{"formula": "HfTiVSe6 (hafnium titanium vanadium selenide)", "sg": "Cm", "case": "ε_[010] = +1.5%, uniaxial", "xc": "r²SCAN+D3(BJ)", "net spin moment [μ_B/atom]": 0.1}
{"formula": "Sr2VNbO6", "sg": "C2/m", "case": "spins ferromagnetic", "xc": "vdW-DF", "net spin moment [μ_B/atom]": 0.2}
{"formula": "Sc3TiO (scandium titanium oxide)", "sg": "Pm-3m", "case": "lattice fixed to that of Sc3SnO", "xc": "SCAN", "net spin moment [μ_B/atom]": 0.7}
{"formula": "V-Mn-Fe compound V5MnFe4", "sg": "P4/mmm", "xc": "DFT-PBEsol", "net spin moment [μ_B/atom]": 0.3}
{"formula": "monoclinic FeNbO4", "sg": "P2/c", "case": "-1% biaxial strain in the (001) plane", "xc": "DFT-HSE06", "net spin moment [μ_B/atom]": 0.8}
{"formula": "Co-Pd compound CoPd", "sg": "Pmma", "case": "(001)-plane biaxial strain: +3%, cell clamped out of plane", "xc": "vdW-DF", "net spin moment [μ_B/atom]": 1.1, "measured": "unstrained CoPd (alloy, Fm-3m): saturation moment per atom 1.165 μB (magnetic induction)"}
{"formula": "cubic Laves phase uranium dialuminide", "case": "ε_[001] = +3%, uniaxial", "xc": "optB88-vdW", "net spin moment [μ_B/atom]": 0.8}
{"formula": "Mg2NiGaO6 (magnesium nickel gallium oxide)", "sg": "R3", "xc": "GAM", "net spin moment [μ_B/atom]": 0.1}
{"formula": "Ta3Nb2CrC6", "sg": "P3m1", "case": "-1.5% uniaxial strain along [1-100]", "xc": "DFT-r2SCAN", "net spin moment [μ_B/atom]": 0.2}
{"formula": "BaCoCu2", "sg": "R-3m", "xc": "DFT (LDA)", "net spin moment [μ_B/atom]": 0.3}
{"formula": "FePdS2", "sg": "P-6m2", "case": "-2% uniaxial strain along [0001]", "xc": "OFR2", "net spin moment [μ_B/atom]": 0.3}
{"formula": "Ru-Ir-Co compound Ru4IrCo", "sg": "P3m1", "case": "ε_[11-20] = -2.4%, uniaxial", "xc": "vdW-DF2", "net spin moment [μ_B/atom]": 0.2}
{"formula": "Mn4Pd5", "sg": "I4/mmm", "xc": "HSE03", "remark": "not the ground state", "net spin moment [μ_B/atom]": 2.1}
{"formula": "BiTiF6 (bismuth titanium fluoride)", "sg": "R-3", "case": "ε_[0001] = +0.75%, uniaxial", "xc": "DFT-r2SCAN", "net spin moment [μ_B/atom]": 0.1}
{"formula": "Mg-Mn-Co compound MgMnCo2", "sg": "R-3m", "xc": "DFT-r2SCAN", "remark": "doubtful", "net spin moment [μ_B/atom]": 0.0}
{"formula": "MnPtTe (manganese platinum telluride)", "sg": "R3m", "case": "ε_[1-100] = -1.5%, uniaxial", "xc": "DFT-HSE06", "net spin moment [μ_B/atom]": 0.0}